1. B1 CdS, under biaxial strain of +1% in the (110) plane: DFT-LDA (remark: without LO-TO splitting) highest zone-center phonon frequency 147 cm⁻¹ [experiment: CdS (F-43m): highest zone-centre phonon 246 cm⁻¹ (film, 4.1 nm, 100 K, in situ resonant Raman)]
2. hexagonal close-packed Al, +1.6% [0001] uniaxial strain: DFT (PBEsol) (remark: without LO-TO splitting) highest zone-center phonon frequency 304 cm⁻¹
3. CaSnSeO6 (space group P312): hybrid DFT (HSE06) (remark: without LO-TO splitting) highest zone-center phonon frequency 711 cm⁻¹
4. rhombohedral IrFe3Sc2 (space group R-3m): DFT (r2SCAN) (remark: doubtful; without LO-TO splitting) highest zone-center phonon frequency 332 cm⁻¹
5. monoclinic Ca4SeS5 (space group Cm): DFT (r2SCAN) (remark: without LO-TO splitting) highest zone-center phonon frequency 412 cm⁻¹
6. rhombohedral CsSbTe2 (space group R3m): DFT (r2SCAN) (remark: without LO-TO splitting) highest zone-center phonon frequency 150 cm⁻¹
7. tetragonal Rh4W (space group I4/mmm): MACE-MPA-0 (machine-learned potential) (remark: without LO-TO splitting) highest zone-center phonon frequency 199 cm⁻¹
8. orthorhombic Ta2TiGe2Si4 (space group C222): DFT (PBEsol) (remark: without LO-TO splitting) highest zone-center phonon frequency 388 cm⁻¹
9. orthorhombic Ga4NAs3 (space group Pmm2): GFN1-xTB (tight binding) (remark: without LO-TO splitting) highest zone-center phonon frequency 370 cm⁻¹
10. tetragonal VTi4C4 (space group I4/m): DFT (r2SCAN) (remark: without LO-TO splitting) highest zone-center phonon frequency 731 cm⁻¹
11. InGaCdO4 (space group R3m), on the lattice of InGaZnO4: PET-MAD-S 1.6 (machine-learned potential) (remark: without LO-TO splitting) highest zone-center phonon frequency 733 cm⁻¹
12. tetragonal BiMgBaF (space group P4/nmm): r2SCAN+D3(BJ) (remark: without LO-TO splitting) highest zone-center phonon frequency 275 cm⁻¹
13. CuZnAlSe3 (space group Cm): DFT (PBEsol) (remark: without LO-TO splitting) highest zone-center phonon frequency 374 cm⁻¹
14. monoclinic Al4AgMg (space group C2/m), under biaxial strain of +0.8% in the (001) plane: DFT (PBEsol) (remark: without LO-TO splitting) highest zone-center phonon frequency 308 cm⁻¹
15. rock-salt InN (space group Fm-3m), -1.6% biaxial strain in the (110) plane: GFN1-xTB (tight binding) (remark: without LO-TO splitting) highest zone-center phonon frequency 291 cm⁻¹ [experiment: InN (F-43m): highest zone-centre phonon 457 cm⁻¹ (film, Raman scattering)]
16. monoclinic Ag5Cu2 (space group C2/m): DFT (r2SCAN) (remark: without LO-TO splitting) highest zone-center phonon frequency 177 cm⁻¹